{"compound": "tetragonal Cs2Na2TeS", "space_group": "P4mm", "system": "1 + 1 superlattice", "method": "PBE+D3(BJ)", "me* [mₑ]": 0.25}
{"compound": "tungsten disulfide (WS2)", "system": "ultrathin sheet, two layers, turned 180°, S over W", "method": "PBE+D3(BJ)", "binding energy per unit area between the two layers [J m-2]": 0.530}
{"compound": "zinc-blende SiGe", "system": "1 + 1 superlattice", "method": "PET-OMat-S (machine-learned potential)", "cell volume per atom [Å³/atom]": 22.0}
{"compound": "orthorhombic In2IBr", "space_group": "Amm2", "system": "1 + 1 superlattice", "method": "DFT (PBEsol)", "density ρ [g/cc]": 5.553, "⟨dNN⟩ [Å]": 3.084, "a-axis lattice constant [Å]": 4.606, "lattice parameter b [Å]": 4.643, "c-axis length [Å]": 12.21, "mean interatomic distance between iodine and its 5 nearest neighbouring atoms [Å]": 3.275}
{"compound": "HfSTe", "system": "ultrathin sheet, two layers, parallel, S over Hf", "method": "r2SCAN meta-GGA", "ionization energy [eV]": 5.47}
{"compound": "hexagonal YAuGe", "space_group": "P63mc", "method": "PET-OMat-S (machine-learned potential)", "cell volume per atom [Å³/atom]": 21.2, "experimental value": "volume 20.52 Å³/atom (diffraction)"}
{"compound": "trigonal Ga2AlAs3", "space_group": "P3m1", "method": "DFT (PBEsol)", "cell volume per atom [Å³/atom]": 23.0}
{"compound": "In2TeSe", "system": "ultrathin sheet", "method": "optB88-vdW", "remark": "doubtful: it includes the strain energy of another functional's geometry", "formation energy [eV atom⁻¹]": -0.37}
{"compound": "tetragonal thorium nitride bromide (ThNBr)", "space_group": "P4/nmm", "method": "r2SCAN meta-GGA", "isotropic shear modulus μ (Hill approximation) [GPa]": 28.42, "VRH Young's modulus [GPa]": 67.50, "elastic stiffness coefficient c11 [GPa]": 163.7, "elastic stiffness coefficient c12 [GPa]": 48.47, "elastic stiffness coefficient c13 [GPa]": 24.83, "elastic stiffness coefficient c33 [GPa]": 13.99}
{"compound": "tetragonal Al2LaSbO6", "space_group": "P4/mmm", "system": "1 + 1 superlattice", "method": "DFT (PBEsol)", "me* [mₑ]": 0.40}
{"compound": "orthorhombic Fe4Co2AgAu", "space_group": "Pmmm", "system": "2 + 2 superlattice", "method": "DFT (PBE)", "density ρ [g/cc]": 10.10, "⟨dNN⟩ [Å]": 2.478, "a-axis lattice constant [Å]": 2.752, "lattice parameter b [Å]": 3.475, "c-axis length [Å]": 22.22, "mean interatomic distance between silver and its 12 nearest neighbouring atoms [Å]": 2.753}
{"compound": "orthorhombic RbO", "space_group": "Immm", "method": "DFT (PBEsol)", "me* [mₑ]": 0.66}
{"compound": "monoclinic Rh2SiGe", "space_group": "P21/c", "system": "2 + 2 superlattice", "method": "DFT (PBEsol)", "N(E) within ~0.4 eV of EF [states/eV per atom]": 0.407}
{"compound": "Zn4TeSeS2", "space_group": "P-4m2", "system": "1 + 1 superlattice", "method": "DFT (PBE)", "isotropic shear modulus μ (Hill approximation) [GPa]": 28.06, "VRH Young's modulus [GPa]": 72.48, "elastic stiffness coefficient c11 [GPa]": 104.7, "elastic stiffness coefficient c12 [GPa]": 25.49, "elastic stiffness coefficient c13 [GPa]": 45.57, "elastic stiffness coefficient c33 [GPa]": 79.47}
{"compound": "CdZnS2", "space_group": "P-4m2", "method": "Stillinger-Weber (force field)", "cell volume per atom [Å³/atom]": 22.2}
{"compound": "antifluorite sodium selenide", "space_group": "Fm-3m", "method": "DFT (PBEsol)", "formation energy [eV atom⁻¹]": -1.04, "experimental value": "formation enthalpy -341.4 kJ/mol (298 K)"}
{"compound": "trigonal ZrTiNbN3", "space_group": "P3m1", "method": "PET-MAD-S 1.6 (machine-learned potential)", "cell volume per atom [Å³/atom]": 10.8}
{"compound": "Si6GeCSn4", "space_group": "Pc", "system": "2 + 2 superlattice", "method": "revPBE", "formation energy [eV atom⁻¹]": 0.24}
{"compound": "CuI", "system": "sheet, two layers, turned 180°, I over a hollow", "method": "HSE03", "calculated minimum direct band gap [eV]": 2.888}
{"compound": "orthorhombic Fe2CoNiB4", "space_group": "Pmm2", "system": "1 + 1 superlattice", "method": "DFT (PBE)", "magnetization M [μB/atom]": 0.18}
{"compound": "BiSbSTe2", "system": "ultrathin sheet", "method": "optB88-vdW", "EA [eV]": 4.41}
{"compound": "tetragonal NiIr", "space_group": "P4/mmm", "system": "1 + 1 superlattice", "method": "rSCAN", "N(E) within ~0.4 eV of EF [states/eV per atom]": 1.224, "direction-averaged Drude plasma frequency [eV]": 7.393, "Drude ħω_p (ab-plane component) [eV]": 7.618, "bare c-axis plasma frequency ωp,c [eV]": 6.921, "ρ0λ averaged over transport directions [10⁻¹⁶ Ω m²]": 4.958, "basal-plane resistivity scaling figure of merit (ρ0λ) [10⁻¹⁶ Ω m²]": 4.743}
{"compound": "Zr2Ta2C2PN", "space_group": "P4/mmm", "system": "3 + 3 superlattice", "method": "MACE-MPA-0 (machine-learned potential)", "cell volume per atom [Å³/atom]": 12.9}
{"compound": "ZrTiBr2", "system": "sheet", "method": "PBE+D3(BJ)", "formation energy [eV atom⁻¹]": -0.93}
{"compound": "cubic strontium titanate", "space_group": "Pm-3m", "method": "GW (G₀W₀@PBEsol)", "calculated band-gap energy [eV]": 3.37, "experimental value": "band gap 3.25 eV (perovskite, indirect)"}
{"compound": "InScSTe2", "system": "ultrathin sheet, two layers, parallel, S over In", "method": "HSEsol", "calculated minimum direct band gap [eV]": 1.527}
{"compound": "Sb2SeTe2", "system": "ultrathin sheet, two layers, turned 180°, Te over Sb", "method": "HSE06@PBE", "calculated band-gap energy [eV]": 0.63}
{"compound": "Sc2ZrAs2S2", "space_group": "Pmmm", "method": "AM05", "N(E) within ~0.4 eV of EF [states/eV per atom]": 0.359}
{"compound": "AlGaN2", "space_group": "P-6m2", "system": "3 + 3 superlattice", "method": "DFT (PBE)", "density ρ [g/cc]": 4.772, "⟨dNN⟩ [Å]": 1.914, "a-axis lattice constant [Å]": 3.316, "c-axis length [Å]": 13.68, "mean interatomic distance between aluminum and its 5 nearest neighbouring atoms [Å]": 2.006, "mean interatomic distance between gallium and its 5 nearest neighbouring atoms [Å]": 2.115}
{"compound": "tetragonal dihafnium nitride (Hf2N)", "space_group": "P42/mnm", "method": "DFT (PBE)", "cell volume per atom [Å³/atom]": 15.5}
{"compound": "boron nitride (BN)", "system": "ultrathin sheet, two layers, parallel, N over B", "method": "rev-vdW-DF2", "binding energy per unit area between the two layers [J m-2]": 0.323}
{"compound": "cubic Cs2CdPbF6", "space_group": "Fm-3m", "system": "1 + 1 superlattice", "method": "DFT (PBEsol)", "me* [mₑ]": 0.66}